Within PBEsol, Sm8Pd7InSb16 (space group I-4m2) is found to have an average volume per atom of 23.4 Å^3/atom.

Within r2SCAN+D4, kermesite (antimony oxysulfide) is found to have an average volume per atom of 22.5 Å^3/atom. In the lab, it shows a volume of 22.01 Å³/atom (diffraction).

Within r2SCAN, Ti4WIr3 (space group Im-3m) is found to have an average volume per atom of 15.0 Å^3/atom.

Ge2ON2 (space group Cmc21) was studied in r2SCAN, where its average volume per atom equals 13.8 Å^3/atom. Experimentally, it has a volume of 13.68 Å³/atom (diffraction).

Zr2NiP (space group P21/m) was studied in r2SCAN, where its average volume per atom equals 16.7 Å^3/atom.

BiRuTe (space group P2_1/c) was studied in r2SCAN+rVV10, where its average volume per atom equals 23.3 Å^3/atom.

Within r2SCAN, Li2BeGeO4 (space group I-4) is found to have an average volume per atom of 9.3 Å^3/atom.

Within r2SCAN, CeRhSi3 (space group I4mm) is found to have an average volume per atom of 17.5 Å^3/atom.

D023 HfAl3 (space group I4/mmm) was studied in r2SCAN, where its average volume per atom equals 16.9 Å^3/atom.

Fe3Ir13 (space group Im-3m) was studied in r2SCAN, where its average volume per atom equals 13.9 Å^3/atom.

Within r2SCAN+D4, SbB15Se16 (space group Cm) is found to have an average volume per atom of 17.2 Å^3/atom.

Sc24Rh8CO7 (space group P2/m) (spin polarisation off) was studied in r2SCAN, where its average volume per atom equals 16.1 Å^3/atom.

CsKGeS3 (space group C2/m) was studied in r2SCAN+rVV10, where its average volume per atom equals 30.2 Å^3/atom.

Within r2SCAN+rVV10, Sn3Te2Se (space group P-3m1) is found to have an average volume per atom of 30.1 Å^3/atom.

Rh3Pd (space group P4/mmm) was studied in r2SCAN, where its average volume per atom equals 14.0 Å^3/atom.

Within r2SCAN, B2 AuZn (space group Pm-3m) is found to have an average volume per atom of 15.6 Å^3/atom. Experiment gives it a volume of 15.58 Å³/atom (diffraction).